DFT results

formula	space group	case	functional	result	experiment
Ca₂ZrSnN₄	P2/m, monoclinic	-	HSE06	a 5.731 Å; lattice constant b 3.283 Å; unit cell dimension c 5.928 Å; calculated density 5.475 g cm⁻³; average nearest-neighbor distance ⟨dNN⟩ 2.289 Å; β (conventional cell) 109.7 deg	-
Cd₅Hg₃S₈	P3m1, trigonal	-1% biaxial strain in the (0001) plane	HSE06	a 4.137 Å; unit cell dimension c 27.42 Å; calculated density 5.805 g cm⁻³; average nearest-neighbor distance ⟨dNN⟩ 2.543 Å; shortest Cd–X distance (X in the first shell) 2.537 Å; maximum first-shell bond length around cadmium 2.552 Å	-
MgCd₂Hg₂Se₅	I4̄m2, tetragonal	-3.6% uniaxial strain along [110]	HSE06	a 4.287 Å; unit cell dimension c 30.99 Å; calculated density 6.101 g cm⁻³; average nearest-neighbor distance ⟨dNN⟩ 2.636 Å; shortest Se–X distance (X in the first shell) 2.584 Å; maximum first-shell bond length around selenium 2.667 Å	-
Al₈NP₇	P4̄m2, tetragonal	-	r²SCAN	a 7.547 Å; unit cell dimension c 5.295 Å; calculated density 2.459 g cm⁻³; average nearest-neighbor distance ⟨dNN⟩ 2.225 Å; shortest Al–X distance (X in the first shell) 1.990 Å; maximum first-shell bond length around aluminum 2.381 Å	-
Ta₂Ni	Fmmm, orthorhombic	-	r²SCAN	a 3.623 Å; lattice constant b 4.200 Å; unit cell dimension c 12.14 Å; calculated density 15.13 g cm⁻³; average nearest-neighbor distance ⟨dNN⟩ 2.611 Å; average bond length from Ta to its 12 closest atoms 2.838 Å	-
CrAg₃Se₄	P4̄3m, cubic	-	r²SCAN	a 6.207 Å; calculated density 4.801 g cm⁻³; average nearest-neighbor distance ⟨dNN⟩ 2.456 Å	-
NaLi2BrI2	I4/mmm	at 1 GPa	r²SCAN	a 4.165 Å; unit cell dimension c 17.96 Å; calculated density 3.952 g cm⁻³; average nearest-neighbor distance ⟨dNN⟩ 2.876 Å; shortest I–X distance (X in the first shell) 2.954 Å; maximum first-shell bond length around iodine 3.138 Å	-
Ca₄MgTe₅	Immm, orthorhombic	+2% biaxial strain in the (001) plane	r²SCAN	a 4.529 Å; lattice constant b 6.455 Å; unit cell dimension c 21.99 Å; calculated density 4.248 g cm⁻³; average nearest-neighbor distance ⟨dNN⟩ 3.131 Å; shortest Mg–X distance (X in the first shell) 3.046 Å	-
CrAlSe3	Cmc21	-	r2SCAN+rVV10	a 3.772 Å; lattice constant b 19.37 Å; unit cell dimension c 6.139 Å; calculated density 4.678 g cm⁻³; average nearest-neighbor distance ⟨dNN⟩ 2.403 Å	-
T2-MgAl₂C₂	-	-	r²SCAN	a 3.369 Å; unit cell dimension c 5.772 Å; calculated density 2.993 g cm⁻³; average nearest-neighbor distance ⟨dNN⟩ 2.099 Å	a = 3.377, c = 5.817 Å (298 K, diffraction)
Ga5N4As	Imm2	-	r²SCAN	a 3.331 Å; lattice constant b 16.87 Å; unit cell dimension c 4.682 Å; calculated density 6.053 g cm⁻³; average nearest-neighbor distance ⟨dNN⟩ 2.000 Å	-
2H-BaNiO₃	-	+3% biaxial strain in the (0001) plane	r²SCAN	a 5.819 Å; unit cell dimension c 4.744 Å; calculated density 5.825 g cm⁻³; average nearest-neighbor distance ⟨dNN⟩ 2.081 Å; shortest Ba–X distance (X in the first shell) 2.919 Å; maximum first-shell bond length around barium 3.046 Å	unstrained BaNiO3 (P63/mmc): a = 5.625, c = 4.82 Å (powder X-ray diffraction)